Formula, Space group, Case, lab value, Functional, Remark, Result
P-AuBr, -, "ultrathin sheet, layer count 2", -, PBE+D3(BJ), -, electron effective mass m* 0.76 m_0
CSi3, #115, "neutral native C interstitial (C_{i}), simulation box of 32 atoms", -, PBE+D3, -, DOS near EF (about ±0.4 eV) 0.139 states/eV per atom
Sb4Se3Te3, Pm, "sheet, 2 layers", -, LDA, doubtful, electron affinity 4.65 eV
Ag, Fm-3m, -, -, LDA, -, DOS near EF (about ±0.2 eV) 0.277 states/eV per atom; avg. Fermi velocity vF 13.82 10⁵ m/s
K2MoCl6, Fm-3m, "(111) surface, 16.8 Å film", -, PBEsol, -, surface formation energy 0.07 J/m^2
zinc-blende GaN, F-43m, "neutral N interstitial, 32-atom cell, N-rich", -, PBE+D3(BJ), doubtful: it includes the strain energy of another functional's geometry, E_form 5.13 eV
AlBN2, #6, -, -, PBE, -, computed largest eigenvalue gap in the neighborhood of the Fermi level 1.574 eV; computed E_gap (HOMO-LUMO) 1.574 eV
stannite-type SnZnCu2Se4, -, "vanadium replacing Sn, 1 of 4 replaced", -, PBE, -, computed E_gap (HOMO-LUMO) 0.000 eV
CdSe, -, "(110) film, about 9 Å thick, with Te for the outermost Se", -, HSE06@PBE, -, electron affinity 3.70 eV
lead zinc selenide PbZnSe2, #160, "ultrathin sheet, layer count 4", -, PBE, doubtful, electron affinity 4.94 eV
lithium vanadium aluminum oxide Li2VAlO4, #59, "(100) surface, 10.1 Å slab", -, HSE06, -, electron affinity 1.40 eV
intermetallic Th2Cu, #140, "(101) surface, 8.9 Å slab", -, r2SCAN, -, work function φ 3.16 eV
GeSb2SeTe3, #160, "ultrathin sheet, thickness 1 layer", -, PET-OMat-S (machine-learned potential), doubtful: it includes the strain energy of another functional's geometry, cleavage energy Ecl 0.09 J/m^2
Ge3N4, #159, "C replacing N (C_{N}) (site 1 of 4), 1 of 16 replaced", -, SevenNet-l3i5 (machine-learned potential), -, substitutional energy 2.16 eV
wurtzite CdTe, P63mc, "(10-10) surface, 4.0 Å film", "CdTe (P63mc): band gap 1.47 eV (film, UV-Vis absorption)", r2SCAN+D4, -, computed bandgap energy 2.17 eV
indium gallium magnesium oxide InGaMgO4, #160, "neutral Ga vacancy (V_{Ga}), simulation box of 28 atoms", -, LDA, -, total spin moment per cell 3 Bohr magnetons; largest on-site spin moment 0.494 Bohr magnetons
Sr2SeS, P4/mmm, "Sb substituting for Se, 1 in 8", -, PBE, -, total spin moment per cell 1 Bohr magnetons; largest on-site spin moment 0.233 Bohr magnetons
ordered PbSe0.5Te0.5, #2, "(001) surface, 14.5 Å slab", -, LDA, -, electron affinity 3.66 eV
GaIn2Sb2As, #8, "Mg replacing Ga (Mg_{Ga}), 1 of 6 replaced", -, PBE, -, lattice parameter a 14.89 Å; cell length b 4.492 Å; length of lattice vector c 6.372 Å; average distance from the impurity site to the 4 nearest atoms 2.749 Å; ΔV_atom/V_atom 0.670 %
ordered In0.5Ga0.5N, #160, -, -, PET-OMat-S+D3(BJ) (machine-learned potential), -, volume per atom 13.6 Å³/atom
intermetallic RhCo, #194, -, -, PBEsol, -, elastic stiffness c12 159.7 GPa; elastic stiffness c13 115.4 GPa; elastic stiffness c33 417.2 GPa; elastic stiffness c44 87.54 GPa; largest on-site spin moment 1.756 Bohr magnetons; ν_VRH 0.281
intermetallic CoNiCu, #156, "(11-20) surface, 4.9 Å slab", -, RPBE, -, magnetic moment per atom 0.82 μB/atom
In3PSb2, #156, "neutral Sb vacancy (V_{Sb}) (site 1 of 2), simulation box of 24 atoms", -, PBEsol, -, DOS near EF (about ±0.4 eV) 0.190 states/eV per atom
GeSb2Se2Te2, #160, -, -, LDA, -, elastic stiffness c33 55.00 GPa; elastic stiffness c44 35.59 GPa; ν_VRH 0.240